Computed values

- rock-salt tantalum carbide (Fm-3m), uniaxial [001] strain of +1.5%: GGA-PBE volume 11.2 Å³ per atom [lab value: unstrained TaC (Fm-3m): volume = 11.04 Å³/atom (diffraction)]
- NiAl (nickel monoaluminide) (R-3m): GGA-PBEsol density of states within about 0.2 eV of the Fermi level 0.388 states/eV per atom, mean Fermi velocity 6.390 10⁵ m/s, shear modulus (Hill average) 66.85 GPa, Young's modulus (Hill average) 175.5 GPa, elastic constant C11 241.1 GPa, elastic constant C12 106.7 GPa [lab value: NiAl (Pm-3m): shear modulus = 71.5 GPa (polycrystal, 295 K); NiAl (B2, Pm-3m): Young's modulus = 188 GPa (polycrystal, 298 K, stoichiometric)]
- rock-salt indium antimonide (Fm-3m): LDA density of states within about 0.2 eV of the Fermi level 0.612 states/eV per atom, mean Fermi velocity 10.03 10⁵ m/s, shear modulus (Hill average) 19.60 GPa, Young's modulus (Hill average) 53.23 GPa, elastic constant C11 135.5 GPa, elastic constant C12 25.71 GPa [lab value: InSb (F-43m): shear modulus = 22.1 GPa (isotropic average of measured elastic constants); InSb (zincblende, F-43m): Young's modulus = 61.9 GPa (isotropic polycrystal average)]
- h-BN-type magnesium oxide, P = 12 GPa: GGA-PBE theoretical band gap 3.81 eV [lab value: MgO (magnesia, Fm-3m) at ambient pressure: band gap = 7.8 eV]
- Sr2MgWO6 (I4/m), -1% biaxial strain in the (001) plane: r²SCAN mean electron mass 1.24 electron masses
- YCrGe3 (P63/mmc), spins ferromagnetic: GGA-PBEsol theoretical band gap 0.00 eV
- chalcopyrite CuGaS2 (I-42d), started as Cc: GGA-PBE lowest optical phonon at the zone centre (negative if imaginary) 76.60 cm⁻¹
- Hf4TiS2Se8 (P3m1): PBE+D3(BJ) energy of formation -1.35 eV per atom
- MgSiAs2 (magnesium silicon arsenide) (Pna2_1): PET-OMAD-S (machine-learned potential) (remark: without LO-TO splitting) top optical phonon 400 cm⁻¹
- alpha-gallium oxide (R-3c): GGA-PBEsol static permittivity 15.0 [lab value: Ga2O3 (alpha, corundum, R-3c): static permittivity = 12.14 (film, in the basal plane, 300 K, infrared ellipsometry with LST relation)]
- intermetallic Fe2PtNi (Pmmm), +1.6% (010) biaxial strain, out-of-plane dimension fixed: LAK theoretical band gap 0.00 eV
- TaTe4 (P4/mcc): LDA lowest optical phonon at the zone centre (negative if imaginary) 72.52 cm⁻¹
- titanium palladium silicide TiPdSi2 (P2_1/m), biaxially strained by -1.2% in the (100) plane: GGA-PBEsol longest distance from Pd to its first shell of neighbours 2.823 Å, strain normal to the (100) plane 1.445 %
- Mg4SiGe3N8 (P1): MACE-MPA-0 (machine-learned potential) energy of formation -0.72 eV per atom
- MgZn5Se3Te3 (P3m1): GGA-PBEsol density 5.204 g/cm³, mean distance to the nearest neighbour 2.501 Å, lattice constant a 4.170 Å, lattice constant c 20.57 Å, mean distance from the Zn site to its 4 nearest neighbours 2.551 Å
- NaCuH2Se2 (Pccm), same cell size and shape as NaCuH2S2: r²SCAN theoretical smallest direct gap 1.850 eV
- WSiO4 (I4_1md): GGA-PBEsol volume 9.4 Å³ per atom
- WC-type niobium nitride (P-6m2), biaxially strained by +2.25% in the (0001) plane: rev-vdW-DF2 volume 11.3 Å³ per atom [lab value: unstrained NbN (P-6m2): volume = 10.44 Å³/atom (diffraction)]
- cubic zirconium oxysulfide, uniaxial [111] strain of +0.75%: PET-MAD-S 1.6 (machine-learned potential) volume 15.7 Å³ per atom [lab value: unstrained ZrOS (P213): volume = 15.40 Å³/atom (diffraction)]
- iron nickel silicide Fe8Ni3Si5 (Pm-3m): GGA-PBE lattice constant a 5.543 Å
- Zn6Se5Te (P3m1): GGA-PBE density 5.158 g/cm³, mean distance to the nearest neighbour 2.498 Å, lattice constant a 4.102 Å, lattice constant c 20.21 Å, mean distance from the Zn site to its 4 nearest neighbours 2.518 Å
- YTaO4 (yttrium tantalate) (P-4m2): WC theoretical band gap 2.36 eV [lab value: YTaO4 (phase not stated): optical gap = 5.2 eV (luminescence excitation spectrum)]
- K2NiF4-type Sr2ZrO4, -4.5% (001) biaxial strain, out-of-plane dimension fixed: GLLB-SC theoretical band gap 6.64 eV
- niobium tungsten molybdenum selenide Nb2WMoSe8 (Imm2), biaxially strained by +3% in the (010) plane: PBE+D3(BJ) volume 21.4 Å³ per atom